Computed values

| Crystal | Symmetry | Case | Theory | Remark | Highest zone-center phonon [cm⁻¹] | measured |
|---|---|---|---|---|---|---|
| Ti6Ga2P | P-62m | - | PBEsol | without LO-TO splitting | 449 | - |
| WMoIrPt | Pmmm | - | SevenNet-l3i5 (machine-learned potential) | without LO-TO splitting | 188 | - |
| Ba2ZnTeO6 | Fm-3m | - | PBEsol | without LO-TO splitting | 686 | - |
| AsSCl | P3m1 | - | r2SCAN+D3(BJ) | without LO-TO splitting | 351 | - |
| TaW3 | Immm | - | HISS | without LO-TO splitting | 230 | - |
| MgMoSe4 | C2/c | +3% equibiaxial strain in (010), other strain components zero | rVV10 | without LO-TO splitting | 312 | - |
| beta-PbO | Pbcm | -0.5% biaxial strain in the (100) plane | r2SCAN+rVV10 | without LO-TO splitting | 442 | - |
| gamma-MoC | P-6m2 | +2% (0001) biaxial strain | r2SCAN | without LO-TO splitting | 578 | - |
| NaSrScF6 | P312 | - | PET-MAD-S 1.6 (machine-learned potential) | without LO-TO splitting | 509 | - |
| BaMgPd2In2 | P-3m1 | - | PET-OMAD-S (machine-learned potential) | without LO-TO splitting | 225 | - |
| GaAl3N4 | P3m1 | uniaxially strained by +1.2% along [0001] | PBEsol | without LO-TO splitting | 797 | - |
| RbSrCaO6I | R3 | at 5 GPa | r2SCAN | without LO-TO splitting | 754 | - |
| AgIn2PS2 | I-4m2 | - | MACE-MPA-0 (machine-learned potential) | without LO-TO splitting | 309 | - |
| Si5C3Ge2 | I-4m2 | - | GFN1-xTB (tight binding) | without LO-TO splitting | 590 | - |
| Mg6AuGa | I4/mmm | - | PBEsol | without LO-TO splitting | 256 | - |
| RaGaO6I | P312 | - | r2SCAN+D4 | without LO-TO splitting | 711 | - |
| RbNa2TaSe4 | I-42m | - | PBEsol | without LO-TO splitting | 271 | - |
| BCl | P4_2/nmc | - | HSE06+D3 | without LO-TO splitting | 1390 | highest zone-centre phonon 1302 cm⁻¹ (Raman and infrared spectroscopy) |
| Ta5Rh | P4/mmm | +2% (001) biaxial strain | HSE06 | without LO-TO splitting | 186 | - |
| Y4Au3Li | P4/mmm | - | HSE06 | without LO-TO splitting | 332 | - |
| Ca2ZrO4 | Pbam | - | PBEsol | without LO-TO splitting | 640 | - |
| Mg2CdHgZnTe5 | Cm | - | SevenNet-l3i5 (machine-learned potential) | without LO-TO splitting | 233 | - |
| LaCoH6 | R-3m | -1.5% (0001) biaxial strain | LDA | without LO-TO splitting | 1962 | - |
| Na2O | P42/mnm | - | LDA | without LO-TO splitting | 372 | - |
| Sc2GaAlN4 | C2/m | - | PBEsol | without LO-TO splitting | 661 | - |
| InBNP | R3m | at 5 GPa | r2SCAN | without LO-TO splitting | 972 | - |
| HgMnPd | P4/nmm | - | PBEsol | not the ground state; without LO-TO splitting | 274 | - |
| Zn2Pb2SeS3 | Pm | - | PBEsol | without LO-TO splitting | 334 | - |
| GaCl3 | R-3 | at 3 GPa | r2SCAN+D3(BJ) | without LO-TO splitting | 330 | - |
| stannite CuMn2InSe4 | - | - | HSE06 | without LO-TO splitting | 221 | - |
| GaAl3P3Sb | Cm | - | GFN1-xTB (tight binding) | without LO-TO splitting | 403 | - |
| Sn3NO4F3 | R3 | - | r2SCAN | without LO-TO splitting | 1356 | - |